Computed values

Within SevenNet-l3i5 (machine-learned potential), ZrNbMoN3 (P-3m1) is found to have an E_form of -1.03 eV atom⁻¹.
ordered W0.5Mo0.5Pt (P4/mmm, #123) was studied in LDA (remark: without LO-TO splitting), where its highest-frequency Γ mode without LO–TO splitting equals 227 cm^-1.
NaIn2GaBr4 (P2/m) was studied in LDA, where its mean atomic volume equals 28.9 Å^3/atom.
ordered Ba0.5Ca0.5CuAg (P-3m1, #164) was studied in PBEsol, where its incompressibility equals 49 GPa.
CaCuTeF (P4/nmm) (+0.75% biaxial strain in the (001) plane) was studied in LDA, where its strain energy equals 0.611 meV/atom and its average in-plane normal stress (+ tensile, − compressive) equals 0.722 GPa.
Within r2SCAN, BaLaNi2Sb2 (P-3m1, #164) is found to have a crystal density of 6.789 g/cm^3, a mean distance to the closest neighbouring atom of 2.827 angstrom, an a of 4.395 angstrom, a unit-cell edge length c of 9.315 angstrom and an average of the 3 shortest interatomic distances from the Sb site of 2.542 angstrom.
CsRbS2 (Imm2) was studied in HSE06, where its mean atomic volume equals 40.8 Å^3/atom.
Within HSE06, CaPtP (P63/mmc, #194) is found to have a mean atomic volume of 20.0 Å^3/atom.
Within r2SCAN, CaGeN (P4/nmm, #129) is found to have a DOS within ~0.2 eV of EF of 0.166 states/eV per atom, an orientationally averaged unscreened plasma frequency of 5.593 eV, a free-carrier plasma energy in the ab plane of 6.740 eV, a c-axis Drude plasma frequency of 1.726 eV, a direction-averaged resistivity scaling figure of merit (ρ0λ) of 18.09 10⁻¹⁶ Ω m² and a product of resistivity and electron mean free path in the ab plane of 12.68 10⁻¹⁶ Ω m².
Within LDA, LaCO (C2/m, #12) is found to have a mean atomic volume of 16.5 Å^3/atom.
Within SCAN, HfNbAl4 (F-43m, #216) is found to have a DOS within ~0.2 eV of EF of 0.382 states/eV per atom.
Within WC, L12 Pt3Sn (Pm-3m, #221) is found to have a DOS within ~0.2 eV of EF of 0.310 states/eV per atom and a ⟨vF⟩ of 3.021 10⁵ m/s.
Within LDA, C2BiO3 (C2/m, #12) is found to have a hole effective mass (harmonic mean over directions) of 0.683 m_e.
Within PBEsol, SnGe (Imm2) is found to have a mean atomic volume of 28.5 Å^3/atom.
Within LDA, Sc2SnO (R-3m, #166) (remark: doubtful: it includes the strain energy of another functional's geometry) is found to have an E_form of -1.98 eV atom⁻¹.
Within MS-B86bl, Ti6PtGa (Pm-3, #200) is found to have a DOS within ~0.2 eV of EF of 1.213 states/eV per atom.
Li2Ba2ZrS5 (C2/m, #12) (-1% biaxial strain parallel to (001)) was studied in PBEsol, where its mean atomic volume equals 22.3 Å^3/atom.
Hf2TaAu (P4/mmm, #123) was studied in r2SCAN, where its mean atomic volume equals 19.6 Å^3/atom.
Within HSE06, CsKNaSb (P-3m1, #164) (-1.5% uniaxial strain parallel to [11-20]) is found to have a mean atomic volume of 41.9 Å^3/atom.
Within r2SCAN, VZn3 (P63/mmc, #194) is found to have a DOS within ~0.2 eV of EF of 0.350 states/eV per atom and a largest local magnetic moment (spin contribution) of 1.282 μ_B.
Within r2SCAN, Zr2VIn3 (R-3m, #166) (lattice parameters set to Zr2VAl3 values) is found to have a net magnetic moment μ of 0.23 Bohr magnetons per atom.
Within r2SCAN, Fe2Ga2Ge (P-3m1, #164) (remark: not the ground state; without LO-TO splitting) is found to have a highest-frequency Γ mode without LO–TO splitting of 281 cm^-1.
HfGe2 (Cmcm) (-4.5% biaxial strain in the (010) plane) was studied in vdW-DF3-opt1, where its mean atomic volume equals 16.6 Å^3/atom. Measurements on unstrained HfGe2 (Cmcm) find a volume of 18.03 Å³/atom (diffraction).
Cu2HgPbS4 (I-42m, #121) (lattice parameters set to Cu2HgGeS4 values) was studied in r2SCAN, where its mean distance to the closest neighbouring atom equals 2.288 angstrom and its average of the 4 shortest interatomic distances from the Pb site equals 2.506 angstrom.